{"compound": "tetragonal YCa8", "space_group": "I4/mmm", "method": "DFT-PBEsol", "volume [Å³ per atom]": 39.3}
{"compound": "orthorhombic Al4NiRh2Ru", "space_group": "Amm2", "system": "neutral aluminum vacancy defect (site 1 of 2), 32-atom cell, chemical potentials of the pure elements", "method": "DFT-r2SCAN", "formation energy [eV]": 2.84}
{"compound": "tetragonal WCoSr2O6", "space_group": "I4/m", "lab value": "a = 5.582, c = 7.982 Å (powder XRD)", "method": "DFT-r2SCAN", "remark": "not the ground state", "lattice constant a [Å]": 5.504, "lattice constant c [Å]": 8.153, "density [g/cm³]": 6.912, "mean distance to the nearest neighbour [Å]": 2.068, "shortest distance between two atoms [Å]": 1.918}
{"compound": "rhombohedral TlOsO3(10-11)", "space_group": "R-3", "system": "9.0-Å-thick slab", "method": "HSE12s+SOC", "ionization energy [eV]": 4.63}
{"compound": "hexagonal Sc4C2SbTe", "space_group": "P-6m2", "system": "neutral tellurium vacancy defect, 32-atom host supercell", "method": "DFT-r2SCAN", "mean outward shift of the defect site's first shell of neighbours [Å]": 0.040, "largest shift of a host atom [Å]": 0.041}
{"compound": "tetragonal USbS(100)", "space_group": "P4/nmm", "system": "6.0-Å-thick slab", "method": "SevenNet-l3i5 (machine-learned potential)", "surface energy [J/m²]": 0.75}
{"compound": "tetragonal InK4Br5", "space_group": "I4/m", "system": "sulfur-for-bromine substitution (next to 2 In and 4 K), 1 in every 20 substituted", "method": "GW (G₀W₀@r2SCAN)", "calculated widest gap near the Fermi level [eV]": 2.288, "calculated gap between filled and empty levels [eV]": 1.758}
{"compound": "KScTi2O6", "space_group": "C2/c", "system": "(001) surface, 11.7 Å film", "method": "DFT-PBEsol", "surface energy [J/m²]": 0.72}